DFT results

RPBE run on marcasite-type OsAs2 finished: unit-cell edge length a = 5.497 Å, cell length b = 6.281 Å, unit cell dimension c = 3.069 Å [expt.: a = 5.406, b = 6.175, c = 2.994 Å (298 K, diffraction, on the paper's own axes)]
r2SCAN meta-GGA run on cubic SrTiO3 [Pm-3m] finished: bulk modulus K = 189 GPa [expt.: bulk modulus 174 GPa (perovskite, isotropic aggregate)]
mTASK run on thallium tetrathiophosphate [Pnma, No. 62], geometry from r2SCAN plus rVV10 nonlocal correlation finished: calculated band-gap energy = 3.31 eV [expt.: band gap 2.0 eV (from S K emission and absorption edges, error 0.2 eV, X-ray emission and absorption)]
rev-vdW-DF2 run on B1 yttrium antimonide finished: elastic modulus C33 = 168 GPa, elastic modulus C44 = 24.5 GPa, elastic modulus C66 = 24.5 GPa
PBE0 run on F6 Gd1 K3 [P21/c, No. 14] finished: E_f = -3.42 eV/atom
RPBE run on nickel orthoborate kotoite (remark: of the electrons alone, at long wavelengths) finished: refraction index = 2.45, birefringence δ = 0.119
vdW-DF-cx run on AlB2-type TaB2 [P6/mmm] finished: elastic modulus C33 = 456 GPa, elastic modulus C44 = 219 GPa, elastic modulus C66 = 231 GPa
r2SCAN0 run on rhodium triantimonide [Im-3, No. 204] finished: bulk modulus K = 110 GPa [expt.: bulk modulus 95 GPa (skutterudite)]
TASK run on Cs2 Ge3 S8 Zn1 [P21/c, No. 14], geometry from r2SCAN plus rVV10 nonlocal correlation (remark: it relaxed far from the starting structure) finished: calculated band-gap energy = 3.06 eV [expt.: Cs2 Ge3 S8 Zn1 (phase not stated): band gap 3.32 eV]
r2SCAN meta-GGA run on trirutile cobalt tantalate (remark: in its own antiferromagnetic order) finished: total magnetic moment per atom = 0.00 Bohr magnetons per atom
MS2 run on skutterudite iridium triarsenide finished: average volume per atom = 18.8 Å3/atom [expt.: volume 18.97 Å³/atom (diffraction)]
DFT (PBEsol) run on B3 Cd4 Gd1 O10 [Cm, No. 8] finished: calculated smallest valence-to-conduction band separation at the same k-point = 2.17 eV